DFT results

sodium indate [R3m, No. 160]; mBJ; theoretical min. direct gap 4.278 eV; vs experiment: NaInO2 (rhombohedral delafossite, R-3m): band gap 3.9 eV (powder, diffuse reflectance spectroscopy)
CdHg$_{2}$Zn$_{2}$S$_{5}$ [R3m, No. 160]; DFT (LDA); theoretical min. direct gap 0.221 eV
MgHfIrGa [F-43m]; WC; theoretical min. direct gap 1.107 eV
Ba$_{2}$AsPS$_{6}$ [R3, No. 146]; LDA+SOC; theoretical min. direct gap 1.532 eV
SrZnCdF$_{6}$ [P312, No. 149], ε$_{biax}$ = +1% in the (0001) plane; DFT-HSE06; theoretical min. direct gap 6.703 eV; strain energy E$_{s}$ 0.838 meV/atom; half-trace of the in-plane stress tensor (compression negative) 0.861 GPa
SrBi$_{2}$ZrO$_{6}$ [R3, No. 146], P = 4 GPa; DFT-PBEsol; theoretical min. direct gap 3.100 eV
ZnSiO3 [Amm2], on the lattice of ZnGeO3; GW (G0W0@r2SCAN); theoretical min. direct gap 5.489 eV
4H-SiC [P63mc], +1% biaxial strain in the (10-10) plane, other dimensions held; DFT-HSE06; theoretical min. direct gap 4.351 eV; vs experiment: unstrained SiC (3C, F-43m): smallest direct gap 6.0 eV (298 K)